Calculated properties

Cs2CuCl4 (Pnma, orthorhombic) was studied in optB86b-vdW, where its volume equals 31.7 A^3/atom. Experimentally, it has a volume of 32.85 Å³/atom (diffraction).
CsBiGeS4 (P21/c, monoclinic) was studied in revTPSS, where its volume equals 29.2 A^3/atom. Experiment gives it a volume of 28.72 Å³/atom (153 K, diffraction).
Within revTPSS, antifluorite Na2Te is found to have a volume of 32.9 A^3/atom. As measured, Na2Te (Fm-3m) has a volume of 32.42 Å³/atom (diffraction).
Within PET-MAD (a learned potential that was trained on r2SCAN), at its own relaxed structure and not DFT's, Pt2B (P63/mmc, hexagonal) is found to have a volume of 12.8 A^3/atom.
Within vdW-DF3-opt2, stannite Cu2ZnGeSe4 is found to have a volume of 22.1 A^3/atom. As measured, it has a volume of 21.73 Å³/atom (diffraction).
Within HSE06+D3, NdB4 (P4/mbm) is found to have a volume of 10.4 A^3/atom. Experiment gives it a volume of 10.56 Å³/atom (diffraction).
ZnO was studied in DFT-r2SCAN, where its volume equals 11.8 A^3/atom. Measurements on it find a volume of 11.80 Å³/atom (diffraction).
Within BEEF-vdW, PrScO3 (Pnma) is found to have a volume of 13.5 A^3/atom. Experimentally, it has a volume of 13.01 Å³/atom (298 K, diffraction).
NaCl-type DyAs was studied in DFT-PBE, where its volume equals 24.6 A^3/atom. In the lab, it shows a volume of 24.14 Å³/atom (diffraction).
Within BEEF-vdW, half-Heusler HfCoSb is found to have a volume of 18.8 A^3/atom.
Ag was studied in vdW-DF3-opt2, where its volume equals 17.2 A^3/atom. Measurements on it find a volume of 17.05 Å³/atom (293 K, diffraction).
Within optB86b-vdW, CsInCl3 (I4/m, tetragonal) is found to have a volume of 31.5 A^3/atom.
olivine-type Mg2GeSe4 was studied in DFT-r2SCAN, where its volume equals 24.1 A^3/atom.
α-WSi2 was studied in DFT-r2SCAN, where its volume equals 13.4 A^3/atom. Experiment gives it a volume of 13.48 Å³/atom (diffraction).
rock-salt TmTe (4f electrons in the valence) was studied in r2SCAN+rVV10, where its volume equals 29.9 A^3/atom. In the lab, it shows a volume of 27.57 Å³/atom (diffraction).
Ca4LaO(BO3)3 (Cm, monoclinic) was studied in PBE0, where its volume equals 13.0 A^3/atom. When Ca4LaO(BO3)3 (Cm) is measured, the volume is 13.01 Å³/atom (diffraction).
TiBr2 (P-3m1, trigonal) was studied in revTPSS (remark: it relaxed far from the starting structure), where its volume equals 32.6 A^3/atom.
Within vdW-DF3-opt2, Sr2SnS3F2 (Pnma, orthorhombic) is found to have a volume of 20.7 A^3/atom. As measured, it has a volume of 20.79 Å³/atom (diffraction).
LuCoC2 (Amm2) was studied in LAK, where its volume equals 11.6 A^3/atom.
Within rev-vdW-DF2, Na2ZnGe2Se6 (I4/mcm, tetragonal) is found to have a volume of 26.0 A^3/atom. Experimentally, it has a volume of 25.62 Å³/atom (293 K, diffraction).
Ca12Al14O33 (I-4) was studied in optB86b-vdW, where its volume equals 14.7 A^3/atom.
Within r2SCAN0, 1T-VSe2 is found to have a volume of 22.4 A^3/atom.
Within SCAN, zircon-type LuPO4 (I41/amd, tetragonal) is found to have a volume of 11.4 A^3/atom. Measurements on it find a volume of 11.44 Å³/atom (298 K, diffraction).
Within rev-vdW-DF2, Ag2MoI4O14 (C2/c, monoclinic) is found to have a volume of 14.5 A^3/atom. When it is measured, the volume is 14.80 Å³/atom (293 K, diffraction).